UO2F2 (R-3m): theory against experiment

Lattice constant c
- expt.: 15.72 Å
- expt.: 15.66 Å (UO2F2 type)
- calculated, rVV10: 14.87 Å
- calculated, r²SCAN+D3(BJ): 15.35 Å

Volume
- expt.: 16.03 Å³/atom (diffraction)
- calculated, rVV10+SOC: 15.55 Å³/atom
- calculated, rVV10: 15.57 Å³/atom
- calculated, r²SCAN: 16.63 Å³/atom
- calculated, SevenNet-l3i5+D3(BJ) (machine-learned potential): 16.4 Å³/atom
- calculated, r²SCAN+D4: 15.81 Å³/atom
- calculated, r²SCAN+D3(BJ): 15.73 Å³/atom
- calculated, r²SCAN+rVV10+SOC: 15.3 Å³/atom
- calculated, r²SCAN+rVV10: 15.33 Å³/atom
- calculated, LDA: 14.55 Å³/atom
- calculated, HSE06+D3: 15.44 Å³/atom
- calculated, CHGNet 0.3.0+D3(BJ) (machine-learned potential): 16.25 Å³/atom

Density
- expt.: 6.37 g/cm³ (computed from X-ray data)
- calculated, r²SCAN+rVV10: 6.67 g/cm³
- calculated, r²SCAN+D3(BJ): 6.503 g/cm³
- calculated, r²SCAN+D4: 6.47 g/cm³
- calculated, HSE06+D3: 6.63 g/cm³
- calculated, r²SCAN: 6.15 g/cm³